DFT results

crystal; space group; system; functional; remark; net magnetic moment [μB per atom]; experimental value
tetragonal CoMn3Ni4; P4/mmm; +1.6% uniaxial deformation along [110]; DFT-LDA; not the ground state; 0.87; -
Cu2Sb-type manganese aluminum germanide; -; +1% uniaxial deformation along [001]; WC; -; 0.70; unstrained MnAlGe (Cu2Sb type, P4/nmm): saturation moment per atom = 0.567 μB
cubic BaFeO3; Pm-3m; at 1.5 GPa; sX-LDA; -; 0.80; BaFeO3 (cubic perovskite, Pm-3m) at ambient pressure: saturation moment per atom = 0.7 μB (powder, in a saturating field, magnetisation)
quaternary Heusler CoMnNiSn; -; -; LDA+SOC; -; 1.16; saturation moment per atom = 1.2 μB (5 K, magnetisation isotherm to 50 kOe)